With PBEsol+D3(BJ), we obtain for Sn2S3Se (space group Cm) (-0.75% biaxial strain in the (100) plane) a calculated direct gap Eg,dir of 1.098 eV.
With HSE06@PBE, we obtain for trigonal Al1 B1 N2 (space group P3m1) a calculated direct gap Eg,dir of 6.508 eV.
Calculations on cubic N1 Sn1 (space group Fm-3m) with PBE yield a calculated bandgap energy of 0.00 eV.
Calculations on trigonal Al7 Ir3 Mo1 W1 (space group P312) with RPBE (remark: doubtful: it includes the strain energy of another functional's geometry) yield a ΔEf of -0.32 eV/atom.
With PBEsol, we obtain for orthorhombic Fe1 Mn1 Ni1 Pt1 (space group Pmmm) (remark: not the ground state) an atomic volume of 12.1 A^3/atom.
Experimentally, unstrained BaTiO3 (P4mm) has an electronic permittivity of 5.8 (from n squared) and a size of the birefringence of 0.07 (single crystal). Experimentally, unstrained BaTiO3 (perovskite, P4mm) has a refractive index of 2.4. Calculations on tetragonal BaTiO3 (space group P4mm) (+1.6% uniaxial strain along [001]) with PBE yield a lowest zone-center optical phonon frequency (negative if imaginary) of -101.4 1/cm, a relative permittivity εr (electronic contribution, averaged over directions) of 5.718, a zero-frequency electronic refractive index (directional average) of 2.391 and a refractive index difference ne − no of -0.236.
With SevenNet-0 (machine-learned potential), we obtain for trigonal As1 Eu1 P1 Zn2 (space group P3m1) a shear modulus (VRH average) of 21.76 GPa, a modulus of elasticity (Hill average) of 58.22 GPa, an elastic modulus C11 of 95.41 GPa, an elastic modulus C12 of 41.52 GPa, an elastic modulus C13 of 44.29 GPa and an elastic modulus C33 of 87.75 GPa.
With r2SCAN, we obtain for B20 NiSi (space group P213) (+1% uniaxial strain along [001]) an electronic density of states near the Fermi level (within about 0.2 eV) of 0.310 states/eV per atom.
As measured, CsPbI2Br (P21/m) has a volume of 48.16 Å³/atom (295 K, diffraction). With MACE-MPA-0 (machine-learned potential), we obtain for CsPbI2Br (space group Pmmm) (started as Pmmm) an atomic volume of 47.4 A^3/atom.
With r2SCAN, we obtain for Cs2AuTlI6 (space group P4/mmm) an atomic volume of 43.8 A^3/atom.
As measured, unstrained Ga1 In1 O4 Zn1 (amorphous) has an electron mass of 0.34 m_e. Calculations on rhombohedral Ga1 In1 O4 Zn1 (space group R3m) (-1.5% uniaxial deformation along [0001]) with PBEsol yield an electron band mass of 0.19 m_0.
With RPBE, we obtain for orthorhombic Br1 Cs1 Ge1 I2 (space group Fmmm) a calculated bandgap energy of 1.42 eV.
Calculations on MnFe2Pd3Ni6 (space group Pmm2) (+0.8% biaxial strain in the (001) plane) with PBEsol yield a net magnetic moment μ of 1.20 μ_B/atom.
Calculations on monoclinic Ni5 Pd3 (space group Pm) (under biaxial strain of +2.4% in the (001) plane, other dimensions fixed) with AM05 yield an electronic density of states near the Fermi level (within about 0.2 eV) of 2.068 states/eV per atom, a spin polarisation near the Fermi level of -81.05 % and a maximum local spin moment of 0.773 μ_B.
Calculations on SiPdGe (space group P31m) with PET-OMAD-S (machine-learned potential) yield a lowest zone-center optical phonon frequency (negative if imaginary) of 67.36 1/cm.
Calculations on PtSn4 (space group Ccce) (+1.5% biaxial strain in the (001) plane) with AM05 yield an electronic density of states near the Fermi level (within about 0.2 eV) of 0.344 states/eV per atom, an energy difference ΔE with respect to the unstrained lattice of 3.795 meV atom⁻¹ and a mean in-plane stress (negative in compression) of 1.826 GPa.
Calculations on monoclinic Al3 O6 Sc1 (space group Cm) (+1.2% biaxial strain parallel to (100)) with rigid-ion Morse (force field) yield an energy difference ΔE with respect to the unstrained lattice of 2.599 meV atom⁻¹ and a mean in-plane stress (negative in compression) of 3.435 GPa.
With PBE, we obtain for a nanosheet of Ge2 In1 S5 Sb1 an electron band mass of 0.23 m_0.
Calculations on orthorhombic Be3 Cd1 Hg1 Se5 (space group Imm2) (+2.4% strain along the [100] axis, no transverse cell relaxation) with PBE yield an average nearest-neighbor distance of 2.372 Å, a shortest Hg–neighbor distance in the first coordination shell of 2.685 Å and a largest Hg–ligand distance in the first coordination shell of 2.686 Å.
Calculations on trigonal C2 Si1 Ta2 Ti1 (space group P-3m1) with PBEsol yield a crystallographic density Dx of 10.25 g/cm3, an average nearest-neighbor distance of 2.248 Å, a lattice constant a of 3.072 Å, a lattice constant c of 9.157 Å and a Ti-site bond length averaged over the 6 nearest neighbours of 2.176 Å.
Measurements on unstrained ZrSiO4 (I41/a) find a volume of 9.81 Å³/atom (diffraction). With SevenNet-0+D3(BJ) (machine-learned potential), we obtain for reidite (ZrSiO4) (space group I41/a) (+1% biaxial strain in the (001) plane) an atomic volume of 10.1 A^3/atom.
With HSE06@PBE, we obtain for cubic RbPbBr3 (same cell size and shape as CsPbBr3) a calculated direct gap Eg,dir of 2.161 eV.
Calculations on rhombohedral ordered Cd0.5Zn0.5Te (space group R3m) (under biaxial strain of -4.5% in the (0001) plane, other dimensions fixed) with bond-order (force field) yield an energy difference ΔE with respect to the unstrained lattice of 39.42 meV atom⁻¹ and a mean in-plane stress (negative in compression) of -5.340 GPa.
Calculations on rhombohedral Ag1 P2 Ta1 (space group R-3m) (P = 5 GPa) with PBEsol yield an avg. Fermi velocity vF of 4.055 10⁵ m/s.